Calculated properties

tetragonal B5 C1 La1 (P4mm) was studied in DFT-r2SCAN, where its volume equals 9.8 Å³ per atom. tetragonal Ge2 La2 Pd5 (P4/mmm) was studied in DFT-r2SCAN, where its volume equals 19.1 Å³ per atom. Within DFT-r2SCAN, tetragonal Ba1 Zn11 (I4$_1$/amd) is found to have a volume of 16.5 Å³ per atom. 2H Cu$_3$Al martensite was studied in DFT-r2SCAN, where its volume equals 12.0 Å³ per atom. cubic Fe65 Si63 (Pm$\bar{3}$m) (spin-paired calculation) was studied in DFT-r2SCAN, where its volume equals 10.1 Å³ per atom. monoclinic C3 Ca4 N2 Ni3 (C2/m) was studied in DFT-r2SCAN, where its volume equals 14.8 Å³ per atom. Within DFT-r2SCAN, tetragonal In3 Mg2 Zr1 (P4/mmm) is found to have a volume of 22.3 Å³ per atom. cubic Au7 P1 S6 (P2$_1$3) was studied in DFT-r2SCAN, where its volume equals 24.1 Å³ per atom. Zn2BeO3 (Cmc21) was studied in r2SCAN+rVV10, where its volume equals 9.8 Å³ per atom. cubic Mo1 Nb1 (Pm$\bar{3}$m) was studied in DFT-r2SCAN, where its volume equals 16.7 Å³ per atom. Within r2SCAN+rVV10, cubic Li2 Pd1 Sn1 (F$\bar{4}$3m) is found to have a volume of 15.7 Å³ per atom. Within MS2, cubic Ba1 Pd1 Si1 (P2$_1$3) is found to have a volume of 24.8 Å³ per atom. Within DFT-r2SCAN, orthorhombic Mo16 Ni31 Sb1 (Fmm2) is found to have a volume of 12.2 Å³ per atom. Within DFT-r2SCAN, HfNb2Tc (Immm) is found to have a volume of 17.7 Å³ per atom. Within DFT-r2SCAN, Er3Zr2Sn4 (P21/c) (no spin) is found to have a volume of 25.3 Å³ per atom. Within DFT-r2SCAN, monoclinic Ag2 Au5 (C2/c) is found to have a volume of 17.5 Å³ per atom. Within r2SCAN+rVV10, trigonal In1 Si1 Te3 (P$\bar{3}$1m) is found to have a volume of 31.3 Å³ per atom. orthorhombic B3 Mo2 Ni1 W1 (Cmcm) was studied in DFT-r2SCAN, where its volume equals 10.3 Å³ per atom. Within r2SCAN+U, Ni2Mo3O8 (P63mc) is found to have a volume of 10.9 Å³ per atom. tetragonal Ag5 F8 La1 (I$\bar{4}$m2) was studied in DFT-r2SCAN, where its volume equals 15.3 Å³ per atom. Within r2SCAN+rVV10, rhombohedral Cd1 Hg1 Se1 Te1 (R3m) is found to have a volume of 31.6 Å³ per atom. cubic Pt3 Rh1 Si8 (Pm$\bar{3}$m) was studied in DFT-r2SCAN, where its volume equals 15.7 Å³ per atom. Within DFT-r2SCAN, orthorhombic Ga20 Nb1 O48 Sc11 (F222) is found to have a volume of 10.7 Å³ per atom. monoclinic As3 P1 Si2 Zn2 (C2) was studied in r2SCAN+rVV10, where its volume equals 20.6 Å³ per atom. Within DFT-r2SCAN, FeNi4 (I4/m) is found to have a volume of 10.8 Å³ per atom. Measurements on HgS (F-43m) find a volume of 25.05 Å³/atom (diffraction). zincblende HgS was studied in DFT-r2SCAN, where its volume equals 26.0 Å³ per atom. In the lab, Sr2NiWO6 (I4/m) shows a volume of 12.22 Å³/atom (diffraction). Within r2SCAN+U, Sr2NiWO6 (I4/m) is found to have a volume of 12.3 Å³ per atom. Within r2SCANh, triclinic Bi15 Lu1 O24 (P1) is found to have a volume of 17.4 Å³ per atom. Cs2Zn3S4 (Ibam) was studied in DFT-r2SCAN, where its volume equals 25.8 Å³ per atom. Experiment gives WB2 (P6/mmm) a volume of 8.03 Å³/atom (diffraction). ReB2-type WB$_2$ (P6$_3$/mmc) (spin-paired calculation) was studied in DFT-r2SCAN, where its volume equals 9.5 Å³ per atom. Within DFT-r2SCAN, triclinic Co13 Ni2 (P$\bar{1}$) is found to have a volume of 10.9 Å³ per atom. Within DFT-r2SCAN, tetragonal Ge1 Ti2 (I4/mmm) is found to have a volume of 16.3 Å³ per atom.